DFT (r2SCAN) run on Ga6N5P in P31m, (0001) biaxial strain, ε∥ = +1.5%, ε⊥ = 0 finished: orientationally averaged electronic relative permittivity εr,∞ = 6.547
DFT (PBE) run on PbSTe, sheet finished: average nearest-neighbour interatomic distance = 2.911 Å, thickness d from the bottommost to the topmost atom = 4.098 Å, length of lattice vector a = 3.804 Å, average distance from the Pb site to its 6 nearest neighbors = 3.027 Å
Tersoff (force field) run on ordered Ge0.3Si0.7 in Cm finished: modulus of rigidity (Hill average) = 54.35 GPa, Young's modulus (Voigt–Reuss–Hill average) = 135.9 GPa, Poisson's ratio (Hill) = 0.250, hardness (Vickers, empirical estimate) = 8.207 GPa, polycrystalline longitudinal elastic wave velocity vl = 7.017 km s⁻¹, S-wave velocity of the polycrystalline material = 4.050 km s⁻¹
PET-OMat-S (machine-learned potential) run on TiW in Cmmm, -2% (001) biaxial strain finished: lowest optical phonon frequency at Γ (imaginary shown as negative) = 141.5 cm^-1
r²SCAN+rVV10 run on WSnS3Se in P3m1, +1% biaxial strain in the (0001) plane finished: density of states within about 0.2 eV of the Fermi energy = 0.242 states/eV per atom
DFT (PBE) run on CNNaO in R3m, uniaxial [0001] strain of +1.6% finished: average Poisson strain = -0.540 %
PBEsol0 run on zinc-blende GaSb in F-43m, same cell size and shape as AlSb finished: theoretical Eg = 0.8 eV [measured: unstrained GaSb (sphalerite, F-43m): band gap = 0.72 eV (at Γ)]
DFT (PBEsol) run on AgCrSeTe in R3m, -1.5% biaxial strain in the (0001) plane finished: lattice strain Δd/d0 of the (0001) planes = 1.161 %
DFT (PBE) run on In3MgPt2 in R3m finished: density of states within about 0.2 eV of the Fermi energy = 0.444 states/eV per atom
DFT (PBEsol) run on GaAlSb2 in R3m, +3.38% shear strain between [1-100] and [11-20] finished: average nearest-neighbour interatomic distance = 2.643 Å, min. Sb–1NN distance = 2.640 Å, distance from antimony to the furthest atom in its first coordination sphere = 2.671 Å
SevenNet-0 (machine-learned potential) run on AlAuGa in F-43m finished: volume per atom = 19 Å3/atom
PBE0@PBE run on MoSSe in P-6m2 finished: theoretical Eg = 1.8 eV [measured: MoSSe (P3m1): optical gap = 1.68 eV (film, 1 layer, photoluminescence)]
MACE-MPA-0 (machine-learned potential) run on HfN6Ru2Zr3 in P-3m1 finished: bulk modulus = 235 GPa
DFT (LDA) run on MoCrS4 in P-6m2, +2.4% biaxial strain in the (0001) plane finished: lowest optical phonon frequency at Γ (imaginary shown as negative) = 37.25 cm^-1
RPBE run on AlAsInP in P3m1 finished: theoretical lowest direct bandgap = 1.026 eV
TPSS run on ZrSi5C5Sn in P3m1 (remark: doubtful: it includes the strain energy of another functional's geometry) finished: formation energy = 0.1 eV per atom
DFT (PBE) run on AsBa2Li2P in Pmm2 finished: bulk modulus = 36 GPa
SevenNet-0+D3(BJ) (machine-learned potential) run on Y2NBr3 in Ibam, at 3 GPa finished: volume per atom = 23 Å3/atom
DFT (PBE) run on La2ZnTi3O10 in I-4m2, -0.5% biaxial strain in the (001) plane finished: lattice strain Δd/d0 of the (001) planes = 0.752 %
MACE-MPA-0 (machine-learned potential) run on MoN3Ta2 in P-6 finished: lowest optical phonon frequency at Γ (imaginary shown as negative) = 53.28 cm^-1
SevenNet-l3i5 (machine-learned potential) run on AlCu2GaO4 in P-3m1 finished: modulus of rigidity (Hill average) = 64.07 GPa, Young's modulus (Voigt–Reuss–Hill average) = 170.1 GPa, elastic tensor component C11 = 239.1 GPa, elastic tensor component C12 = 80.39 GPa, elastic tensor component C13 = 106.0 GPa, elastic tensor component C33 = 508.6 GPa
DFT (r2SCAN) run on V2Al in P42/mnm, -1.2% biaxial strain in the (001) plane finished: density of states within about 0.4 eV of the Fermi energy = 0.859 states/eV per atom, elastic strain energy = 4.003 meV/atom, mean in-plane stress σ∥ (positive = tensile) = -3.906 GPa
DFT (PBE) run on Mg2ZnO3 in P-3m1, +2% uniaxial strain along [0001], other dimensions held finished: lowest optical phonon frequency at Γ (imaginary shown as negative) = 118.2 cm^-1
DFT (r2SCAN) run on MoS2Se2W in Pm finished: hole conductivity effective mass (directional harmonic mean) = 0.731 mₑ